Calculated properties

Compound, Symmetry, Case, Functional, Remark, Result, measured
akimotoite (MgSiO₃), -, +4.5% shear deformation between [112̄0] and [0001], rigid-ion Morse (force field), without LO-TO splitting, highest phonon wavenumber at q = 0 (without LO–TO splitting) 924 cm^-1, "unstrained MgSiO3 (R-3): highest zone-centre phonon = 802 cm⁻¹ (powder, 293 K, Raman spectroscopy)"
ZnAt₂, No. 137, -, PET-MAD-S 1.6+D3(BJ) (machine-learned potential), -, modulus of rigidity (Hill average) 7.64 GPa; E_Hill 20.40 GPa; elastic stiffness constant C11 39.69 GPa; elastic stiffness constant C12 8.94 GPa; elastic stiffness constant C13 16.33 GPa; elastic stiffness constant C33 25.27 GPa, -